KInHf₂Se₆ in Amm2; DFT (PBEsol); lattice constant a: 10.10 Å; lattice constant b: 7.449 Å; lattice constant c: 7.447 Å; density: 5.835 g/cm³; mean distance to the nearest neighbour: 2.690 Å; shortest distance from In to its first shell of neighbours: 2.706 Å
Na₂Ni₂CS in P4mm, -1% isotropic strain within the (001) plane; DFT (PBEsol); lattice constant a: 3.518 Å; lattice constant c: 8.225 Å; density: 3.384 g/cm³; mean distance to the nearest neighbour: 2.284 Å; shortest distance from S to its first shell of neighbours: 2.328 Å; longest distance from S to its first shell of neighbours: 2.328 Å
RuO2 in Pa-3; r2SCAN meta-GGA; lattice constant a: 4.844 Å; density: 7.777 g/cm³; mean distance to the nearest neighbour: 1.983 Å; shortest distance from Ru to another atom: 1.983 Å; vs experiment: a = 4.859 Å (time-of-flight neutron powder diffraction); RuO2 (rutile, P42/mnm): density = 6.97 g/cm³
Li₃Al₂Bi₂ in C2/m; DFT (PBEsol); lattice constant a: 16.66 Å; lattice constant b: 4.527 Å; lattice constant c: 4.363 Å; density: 5.110 g/cm³; mean distance to the nearest neighbour: 2.810 Å; β of the conventional cell: 103.3 °